Simulation summary

When Pd2AgBi (space group Fm-3m) is calculated with DFT (PBEsol) (remark: without LO-TO splitting), the highest Γ-point phonon frequency is 145 cm^-1.
We ran GFN1-xTB (tight binding) on Pb6ZnTe7 (space group R-3m) (remark: without LO-TO splitting) and found that its highest Γ-point phonon frequency is 171 cm^-1.
We ran rigid-ion Morse (force field) on wurtzite MgO (space group P63mc) (-1.6% uniaxial strain along [1-100]) (remark: without LO-TO splitting) and found that its highest Γ-point phonon frequency is 615 cm^-1. Experiment gives unstrained MgO (rocksalt, Fm-3m) a highest zone-centre phonon of 396 cm⁻¹ (single crystal, 300 K, infrared spectroscopic ellipsometry).
We ran rev-vdW-DF2 on h-boron nitride (space group P63/mmc) (-0.5% biaxial strain in the (0001) plane) (remark: without LO-TO splitting) and found that its highest Γ-point phonon frequency is 1374 cm^-1. Experimentally, unstrained BN (hexagonal, AA' stacking, P63/mmc) has a highest zone-centre phonon of 1366 cm⁻¹ (Raman spectroscopy).